Task: estimate the PBEsol result for MgSrSF2 (space group P4mm).
Answer: calculated E_g (direct) 3.281 eV

Task: estimate the PBE0 result for SrCaYAgSe4 (space group P2/m) (-1.6% biaxial strain in the (001) plane).
Answer: calculated E_g (direct) 2.831 eV

Q: What does PBEsol give for GaInSc2O6 (space group P-3m1) (-3% uniaxial strain along [0001])?
A: The calculated E_g (direct) is 2.160 eV.

Task: estimate the SOGGA11 result for Ag3PS4 (space group P-43m) (+1.5% biaxial strain in the (111) plane, other dimensions held).
Answer: calculated E_g (direct) 1.619 eV
In the lab, unstrained Ag3PS4 (Pmn21) shows a band gap of 2.43 eV (powder, diffuse reflectance).

Task: estimate the LDA (VWN) result for Al2GaP2As (space group I-4m2) (+3% uniaxial strain along [110]).
Answer: calculated E_g (direct) 1.408 eV

Q: What does HISS give for Al4In3P7 (space group R3m) (+1.2% uniaxial strain along [1-100])?
A: The calculated E_g (direct) is 2.966 eV.

Q: What does r2SCAN50 give for TiZnF6 (space group Fm-3m) (+3% biaxial strain in the (001) plane)?
A: The calculated E_g (direct) is 10.90 eV.

Q: What does r2SCAN give for LaHSe2 (space group P21/m) (on the lattice of LaHS2)?
A: The calculated E_g (direct) is 1.953 eV.

Q: What does HSE06 give for PdSrCl6 (space group R-3m)?
A: The calculated E_g (direct) is 1.968 eV.

Q: What does r2SCAN+D3(BJ) give for MgS (space group P42/mnm)?
A: The calculated E_g (direct) is 4.124 eV.

Q: What does GW (G0W0 from r2SCAN) give for GaCd2CuSe4 (space group I-42m)?
A: The calculated E_g (direct) is 0.803 eV.

Task: estimate the TPSS result for InAl4P2Sb3 (space group R3m) (at 4 GPa).
Answer: calculated E_g (direct) 0.613 eV

Q: What does HSE06 give for Ca3GeO (space group Imma) (+2.25% biaxial strain in the (001) plane, other dimensions held)?
A: The calculated E_g (direct) is 0.632 eV, the ΔE vs. the undeformed cell is 9.860 meV per atom and the average in-plane stress (tensile positive) is 3.164 GPa.
Measurements on Ca3GeO (Imma) find an optical gap of 0.8 eV (from a Tauc plot for a direct gap, at room temperature, by diffuse reflectance, on a pressed powder).

Task: estimate the r2SCAN-L result for InPtNb (space group F-43m).
Answer: calculated E_g (direct) 0.517 eV

Task: estimate the HSE12s result for PbBaF6 (space group R-3).
Answer: calculated E_g (direct) 6.007 eV

Task: estimate the PBEsol result for CdLiNaO2 (space group P3m1) (-3% biaxial strain in the (11-20) plane).
Answer: calculated E_g (direct) 1.006 eV

Task: estimate the HSE06 result for C40 CrSi2.
Answer: calculated E_g (direct) 1.633 eV
Experimentally, it has a smallest direct gap of 0.67 eV (optical absorption).

Q: What does HSE12 give for SrBaGe2O6 (space group Fm-3m)?
A: The calculated E_g (direct) is 2.167 eV.

Q: What does GW (G0W0 from PBEsol) give for TiAs2O6F2 (space group P-3)?
A: The calculated E_g (direct) is 5.464 eV.

Task: estimate the HSE06 result for InLuOSe2 (space group P4/nmm).
Answer: calculated E_g (direct) 1.478 eV

Q: What does rSCAN give for CTe2 (space group Pa-3) (at 1.5 GPa)?
A: The calculated E_g (direct) is 1.204 eV.

Task: estimate the HSE06 result for RbBrF6 (space group R-3m).
Answer: calculated E_g (direct) 5.215 eV

Q: What does evGW0@r2SCAN give for Tl2Al2SSe3 (space group P3m1)?
A: The calculated E_g (direct) is 1.999 eV.

Task: estimate the HSEsol result for Zn3CaSeTe3 (space group R3m) (-1.6% biaxial strain in the (0001) plane).
Answer: calculated E_g (direct) 2.123 eV

Q: What does LDA give for K2InLiTeSe (space group I212121) (remark: doubtful: the gap is so narrow that the bands may be crossed or inverted)?
A: The calculated E_g (direct) is 0.294 eV.

Task: estimate the HSE06 result for YTeH (space group P-6m2) (-3.6% uniaxial strain along [0001], other dimensions held).
Answer: calculated E_g (direct) 2.116 eV

Q: What does GW (G0W0 from PBE) give for AuLaSO2 (space group P21) (-2.4% biaxial strain in the (001) plane)?
A: The calculated E_g (direct) is 2.868 eV.

Task: estimate the HISS result for Li2HgSiTe4 (space group I-42m).
Answer: calculated E_g (direct) 1.952 eV

Q: What does r2SCAN give for MoBa3O6 (space group C2/m)?
A: The calculated E_g (direct) is 2.753 eV.

Task: estimate the HSE06 result for rock-salt MgO.
Answer: calculated E_g (direct) 6.564 eV
Experiment gives it a band gap of 7.7 eV (rock salt).

Task: estimate the MGGAC result for GaSc2N3 (space group Pmmm) (on the lattice of Sc2InN3).
Answer: calculated E_g (direct) 1.286 eV

Q: What does r2SCAN+D3(BJ) give for InAlAsSb (space group P2221)?
A: The calculated E_g (direct) is 0.587 eV.